When Be1 Ge2 Mg1 P4 [I-4] (-1% equibiaxial strain in (110)) is calculated with DFT-r2SCAN, the volume is 19 Å3/atom. When As2 Ba2 Ni1 Zn1 [P-6m2] is calculated with PET-OMat-S (machine-learned potential), the volume is 26 Å3/atom. We ran DFT (LDA) on Nb1 Pt1 Ta2 [Fm-3m] and found that its frequency of the lowest Γ-point optical mode (negative values denote imaginary frequencies) is 122.3 cm-1. We ran N12 on rock salt CaO (remark: without LO-TO splitting) and found that its highest phonon wavenumber at q = 0 (without LO–TO splitting) is 267 cm-1. Experimentally, it has a highest zone-centre phonon of 295 cm⁻¹ (infrared dielectric response).